Computed values

At the r2SCAN level, BaHfSi3O9 [P-6c2, No. 188] (biaxially strained by +0.8% in the (0001) plane) shows a calculated band gap E_g of 5.2 eV. At the HSE03 level, ordered Ge0.25Si0.75O2 [P2/m, No. 10] shows a calculated band gap E_g of 5.7 eV. At the WC level, Sc2V2PdCu [P4/mmm, No. 123] shows a calculated band gap E_g of 0.0 eV. At the HSE06 level, ordered In0.5Ga0.5Te [P-6m2, No. 187] shows a calculated band gap E_g of 0.7 eV. As measured, unstrained BiI3 (R-3) has a band gap of 1.67 eV. According to HSE06@PBE, bismuth triiodide [P-3, No. 147] (biaxially strained by +2.4% in the (0001) plane) has a calculated band gap E_g of 3.0 eV. At the LDA level, Pd2HgNiO4 [C2/m, No. 12] shows a calculated band gap E_g of 0.0 eV. At the PBEsol level, V2W3 [C2/m, No. 12] (+3.6% [001] uniaxial strain) shows a calculated band gap E_g of 0.0 eV. According to HSE06@PBE, ordered ZnSn0.5Ge0.5O3 [R3, No. 146] (uniaxial [0001] strain of +3%, laterally clamped) has a calculated band gap E_g of 2.9 eV. At the HSE06 level, an ultrathin sheet of tungsten disulfide shows a calculated band gap E_g of 2.6 eV. At the PBE level, GeTiO4 [P63mc] (on the lattice of GeSiO4) shows a calculated band gap E_g of 5.4 eV. According to LDA, Lu3CuS3Te2 [P-62m, No. 189] has a calculated band gap E_g of 1.4 eV. At the PBE level, TiMoGe2 [P-6m2, No. 187] (biaxially strained by +1.6% in the (0001) plane) shows a calculated band gap E_g of 0.0 eV. According to HSE06@PBE, ordered Sn0.25Si1.25Ge0.5C [R3, No. 146] has a calculated band gap E_g of 1.2 eV. According to PBEsol, MgLa2GeO6 [P4/mmm, No. 123] has a calculated band gap E_g of 3.0 eV. According to PBE, AuInSSe [R3m, No. 160] (6 GPa) has a calculated band gap E_g of 0.0 eV. At the PBEsol level, CsKPtF6 [F-43m, No. 216] (+2% [111] uniaxial strain) shows a calculated band gap E_g of 2.7 eV. Measurements on ThS (Fm-3m) find a band gap of 0 eV (a metal, no gap). At the PBEsol level, ThS [Fm-3m] shows a calculated band gap E_g of 0.0 eV. According to PBE, a sheet of TaWS3Se (+2% uniaxial strain in its plane, at right angles to a shortest lattice vector, other dimensions held) has a calculated band gap E_g of 0.0 eV. As measured, La4Ti3O12 (R-3) has a band gap of 3.95 eV (powder, diffuse reflectance onset). At the HSE06 level, La4Ti3O12 [R-3] shows a calculated band gap E_g of 4.5 eV. At the PBE+D3(BJ) level, orthorhombic silicon disulfide [Ibam, No. 72] (2 GPa) shows a calculated band gap E_g of 2.3 eV. According to optB88-vdW, ordered MoS0.5Se1.5 [P3m1, No. 156] has a calculated band gap E_g of 0.7 eV. At the PBE level, InCu3O2 [P2] (+2.4% uniaxial strain along [100]) shows a calculated band gap E_g of 0.0 eV. At the GW (G0W0 from PBEsol) level, LiBaAs [P-6m2, No. 187] shows a calculated band gap E_g of 1.0 eV. Experiment gives Ga2O3 (R-3c) a band gap of 5.1 eV (α, corundum). According to WC, α-gallium(III) oxide has a calculated band gap E_g of 2.4 eV.